{"formula": "orthorhombic MgVO3", "sg": "Cmcm", "xc": "CAM-B3LYP", "net magnetic moment μ [μB per atom]": 0.2}
{"formula": "D03 triiron aluminide", "case": "under biaxial strain of +2% in the (111) plane, other dimensions fixed", "xc": "GGA-PBEsol", "net magnetic moment μ [μB per atom]": 1.5, "expt.": "unstrained Fe3Al (Fm-3m): saturation moment per atom = 1.3 μB"}
{"formula": "rhombohedral Ca3Ni2O6", "sg": "R-3c", "xc": "r²SCAN", "max. atomic spin moment ms [Bohr magnetons]": 1.621}
{"formula": "triclinic Cd4ZnHgS6", "sg": "P1", "xc": "GGA-PBEsol", "average electron effective mass [m₀]": 0.10}
{"formula": "tetragonal Ta2MnIn", "sg": "P4/mmm", "case": "cell parameters taken from Hf2MnIn", "xc": "r2SCAN+SOC", "electronic DOS in a window of about ±0.2 eV centered on the Fermi energy [states/eV per atom]": 1.049}
{"formula": "VW3Se6Te2", "sg": "P-6m2", "xc": "LDA", "electron spin polarization in an energy window around EF [%]": -11.13, "max. atomic spin moment ms [Bohr magnetons]": 0.621}
{"formula": "rhombohedral Sn2Mn3S3Se2", "sg": "R3m", "xc": "r²SCAN", "electronic DOS in a window of about ±0.2 eV centered on the Fermi energy [states/eV per atom]": 0.230, "electron spin polarization in an energy window around EF [%]": 2.52, "max. atomic spin moment ms [Bohr magnetons]": 4.366}
{"formula": "Se", "sg": "C2221", "case": "-2% uniaxial strain along [010]", "xc": "r2SCAN+D3(BJ)", "remark": "doubtful: it relaxed to a cell whose proportions differ from the given one's by over 8%", "calculated minimum direct band gap [eV]": 1.682, "expt.": "unstrained Se (P3221): smallest direct gap = 1.95 eV (at an unstated temperature)"}
{"formula": "trigonal Ir2Pt7", "sg": "P-31m", "xc": "HISS", "mean atomic volume [Å^3/atom]": 15}
{"formula": "monoclinic Na3CrH6", "sg": "C2/m", "xc": "SevenNet-l3i5 (machine-learned potential)", "mean atomic volume [Å^3/atom]": 12}
{"formula": "tetragonal BaNiPb3", "sg": "I4mm", "xc": "PET-OMat-S (machine-learned potential)", "mean atomic volume [Å^3/atom]": 29}
{"formula": "orthorhombic Ta5Mn", "sg": "Cmmm", "case": "-3% (001) biaxial strain", "xc": "r²SCAN", "mean atomic volume [Å^3/atom]": 16}